First-principles data

Calculations on Sr2Y2N3 [R-3m] (spin-orbit: if heavy) with phonons alone in r2SCAN, at 300 K yield a phonon contribution to the electrical resistivity at 300 K at the r2SCAN level, with any spin-orbit coupling (SOC) correction included of 6.49 μΩ-cm and an electron MFP at 300 K (r²SCAN, incl. SOC correction if any) of 99.6 nm.
With r2SCAN0, we obtain for Sr3Lu4O9 [No. 155] a magnetization M of 0.00 μB/atom.
Calculations on hR3-CaSi2 with rev-vdW-DF2 yield a V/N of 22.2 Å^3/atom. Experimentally, CaSi2 (P-3m1) has a volume of 22.25 Å³/atom (diffraction).
Calculations on the (112) surface of Ta2Fe2SnTe [P-4m2] (no spin) with r2SCAN+rVV10 yield an E_surf of 2.45 J m⁻².
With r2SCAN, we obtain for Na5AgAl2F12 [No. 146] a V/N of 12.0 Å^3/atom.
Calculations on CaCu2SnGeTe4 [P1] (element: Sn) with r2SCAN+rVV10, calibrated yield an isomer shift δ(¹¹⁹Sn) of 3.50 mm/s.
Calculations on β-GaO(OH) with r2SCAN+rVV10 yield a formation energy per atom of -1.77 eV/atom. In the lab, GaO(OH) (Pnma) shows a formation enthalpy of -705.1 kJ/mol (powder, from solubility measurements and heat-capacity entropy).
With r2SCAN, we obtain for GdYO2Se [No. 156] a formation energy per atom of -3.38 eV/atom.